Simulation summary

chromium monosilicide in #129 / r²SCAN / chromium 3d density of states at the Fermi energy per eV per chromium atom: 0.51 / silicon 3p density of states at the Fermi energy per eV per silicon atom: 0.054
Mn$_{3}$FeNb$_{8}$O$_{24}$ in #3 / r2SCAN+U / magnetization: 0.028 T
Rh$_{6}$PdPt in #12 / r²SCAN / CIE 1976 lightness: 92 / CIE a*: 0.00 / b* value: 2 / CIELAB chroma: 2
Y3AsS2 in Immm / r²SCAN / bare plasma frequency ω$_{pl}$: 5.51 eV / RMS Fermi velocity: 8.37 ×10⁵ m/s / figure of merit ρ$_{0λ}$: 14.0 ×10⁻¹⁶ Ω m² / smallest intraband plasma frequency: 5.26 eV / ω$_{p}$,max: 5.81 eV / ρλ along the most favorable axis: 13.2 ×10⁻¹⁶ Ω m²
Zr2CoCuZn in P21/m / r²SCAN / bare plasma frequency ω$_{pl}$: 2.23 eV / RMS Fermi velocity: 2.12 ×10⁵ m/s / figure of merit ρ$_{0λ}$: 23.5 ×10⁻¹⁶ Ω m² / smallest intraband plasma frequency: 1.86 eV / ω$_{p}$,max: 2.39 eV / ρλ along the most favorable axis: 20.5 ×10⁻¹⁶ Ω m²
Cs$_{4}$Au$_{3}$As in #25 / r²SCAN / interband contribution to ε$_{2}$ at 3 eV: 6.4 / interband contribution to ε$_{2}$ at 5 eV: 4.1
ZrTiSb in #129 / r²SCAN / N(E$_{F}$) with SOC: 0.56 per eV per atom
InTe in C2/m / r2SCAN+rVV10 / hydrostatic pressure coefficient of the energy gap: 7.5 meV/GPa / computed volumetric deformation potential of the energy gap: -0.11 eV / computed slope of the minimum direct gap vs. ln(V/V$_{0}$): 2.65 eV / bulk modulus −V(∂P/∂V): 15.1 GPa [experiment: InTe (I4/mcm): bulk modulus = 28.7 GPa (high-pressure diffraction)]
ZrPdGe in #62 / HSE / computed band gap E$_{g}$: 0.00 eV
Pa2H2SeS2 in R-3m / r2SCAN+rVV10 / volume: 19.0 Å3/atom
CoGa2TeO8 in Cmmm / r2SCAN+U / minimum Co–O interatomic distance: 1.83 Å / minimum Te–O interatomic distance: 1.91 Å / minimum Ga–O interatomic distance: 1.92 Å
Au$_{4}$SnBi$_{2}$Sb in #139 / r2SCAN+rVV10 / volume: 23.9 Å3/atom
Sc$_{2}$Mg$_{2}$Zn$_{15}$ in #166 / r²SCAN / interband contribution to ε$_{2}$ at 0.5 eV: 106 / interband contribution to ε$_{2}$ at 0.75 eV: 58 / interband contribution to ε$_{2}$ at 1 eV: 37 / interband contribution to ε$_{2}$ at 1.25 eV: 33 / interband contribution to ε$_{2}$ at 1.5 eV: 31 / interband contribution to ε$_{2}$ at 2 eV: 33
La$_{4}$PdPtI$_{2}$ in #10 / r2SCAN+rVV10 / interband contribution to ε$_{2}$ at 0.5 eV: 26 / interband contribution to ε$_{2}$ at 0.75 eV: 27 / interband contribution to ε$_{2}$ at 1 eV: 15 / interband contribution to ε$_{2}$ at 1.25 eV: 20 / interband contribution to ε$_{2}$ at 1.5 eV: 15 / interband contribution to ε$_{2}$ at 2 eV: 7.2
Zn$_{2}$GaAl in #51 / r²SCAN / modulus of rigidity (G): 25.7 GPa / elastic modulus: 69.8 GPa / ν: 0.36 / density ρ: 6.13 g cm⁻³ / bulk modulus −V(∂P/∂V): 82.3 GPa / universal anisotropy factor A$_{U}$: 0.62
W$_{3}$MoAl in #12 / r²SCAN / volume: 15.6 Å3/atom
YCrTeO$_{6}$ in #163 / r2SCAN+U / principal component of the electric field gradient at the yttrium site: -3.44 ×10²¹ V/m² / Y quadrupolar asymmetry parameter η$_{Q}$: 0.00 / principal component of the electric field gradient at the chromium site: 0.89 ×10²¹ V/m² / Cr quadrupolar asymmetry parameter η$_{Q}$: 0.02 / magnitude of the Cr quadrupole coupling constant: 3.23 MHz / highest NQR transition frequency for Cr: 1.61 MHz
K2UNp2Se6 in C2/m / r2SCAN+rVV10 / Np 5f orbital occupancy per atom: 4.2 / neptunium 5f band centre (filled states only, valence band top at zero): -0.43 eV / Se 4p orbital occupancy per atom: 4.6 / selenium 4p band centre (filled states only, valence band top at zero): -2.50 eV
ScFe$_{4}$Sn in #216 / r²SCAN / magnetization: 1.30 T / spin polarization ratio at the Fermi level: -38 %
nickel molybdate in #63 / r2SCAN+U shifted to the HSE06 gap / n (E ∥ a, λ = 589 nm): 2.13 / refractive index along the b axis at 589 nm: 2.18 / refractive index along the c axis at 589 nm: 2.15
Ca$_{2}$ZrMoO$_{6}$ in #2 / r2SCAN+U / minimum Mo–O interatomic distance: 2.00 Å / minimum Zr–O interatomic distance: 2.07 Å / minimum Ca–O interatomic distance: 2.34 Å
K4Ge9O20 in I41/a / r²SCAN / stiffness coefficient c$_{11}$: 104 GPa / stiffness coefficient c$_{12}$: 25.7 GPa / stiffness coefficient c$_{13}$: 41.0 GPa / stiffness coefficient c$_{33}$: 117 GPa / stiffness coefficient c$_{44}$: 39.8 GPa / stiffness coefficient c$_{66}$: 28.1 GPa
Mn$_{5}$O$_{8}$ in #12 / r2SCAN+U / minimum Mn–O interatomic distance: 1.85 Å
CoGeAs in #14 / r²SCAN / cobalt 3d density of states at the Fermi energy per eV per cobalt atom: 0.40 / germanium 4s density of states at the Fermi energy per eV per germanium atom: 0.024 / germanium 4p density of states at the Fermi energy per eV per germanium atom: 0.22 / arsenic 4s density of states at the Fermi energy per eV per arsenic atom: 0.013 / arsenic 4p density of states at the Fermi energy per eV per arsenic atom: 0.25